Calculated properties

Within r2SCAN, a (101̄0) slab of Tl₂TiF₆ (thallium titanium fluoride) (P3̄m1) (Tl-terminated, with F beneath, from the bulk band edges) is found to have an E_vac − E_VBM of 7.25 eV.
Within r2SCAN, a (101) slab of La₂BiCuS₅ (lanthanum bismuth copper sulfide) (Pnma) (terminated by a half layer of S, with S beneath, from the bulk band edges) is found to have an E_vac − E_VBM of 5.80 eV.
Within r2SCAN, the (100) surface of HoWB4 (Pbam) (ending in B (out of HoWB) over B, HoW (out of HoWB) and B, from the bulk band edges) (remark: 4f levels left out) is found to have an E_vac − E_VBM of 4.47 eV.
Within HSE06, a (100) slab of rutile-type CoF₂ (F-terminated, with Co beneath, from the bulk band edges) is found to have an E_vac − E_VBM of 8.23 eV.
A (100) slab of BaSn₂S₄ (barium tin sulfide) (Pnma) (S-terminated, with 2 Sn beneath, from the bulk band edges) was studied in HSE06, where its E_vac − E_VBM equals 5.71 eV.
Within HSE06, a (116) slab of AgIn₂AsS₂ (I4̄m2) (AgIn₂AsS₂-terminated, with AgIn₂AsS₂ beneath, from the bulk band edges) is found to have an E_vac − E_VBM of 5.74 eV.
A (110) slab of Ag₂InGaTe₂Se₂ (C2) (Ag-terminated, with Te beneath, from the bulk band edges) was studied in r2SCAN+rVV10, where its E_vac − E_VBM equals 5.30 eV.
Within HSE06, the (101) surface of orthorhombic Sb2Se3 (Pnma) (ending in Se over Se, from the bulk band edges) is found to have an E_vac − E_VBM of 5.59 eV. In the lab, Sb2Se3 (orthorhombic, Pbnm setting, Pnma) shows an ionisation energy of 5.13 eV ((100) face, XPS valence band edge and secondary electron cut-off).
Within r2SCAN, a (101̄0) slab of SrZn₂N₂ (strontium zinc nitride) (P3̄m1) (terminated by a half layer of Sr, with ZnN beneath, from the bulk band edges) (remark: The ionisation energy lies outside the usual range, so it may be wrong) is found to have an E_vac − E_VBM of 1.61 eV.
The (001) surface of BaBiBS4 (C2/m) (ending in 2 S over B, from the bulk band edges) was studied in r2SCAN, where its E_vac − E_VBM equals 6.05 eV.
A (010) slab of Sr₂ZnF₆ (strontium zinc fluoride) (Cmce) (F-terminated, with Sr beneath, from the bulk band edges) was studied in r2SCAN, where its E_vac − E_VBM equals 6.97 eV.
A (100) slab of TiSiO₄ (F4̄3m) (terminated by a half layer of O, with Ti beneath, from the bulk band edges) was studied in HSE06, where its E_vac − E_VBM equals 8.53 eV.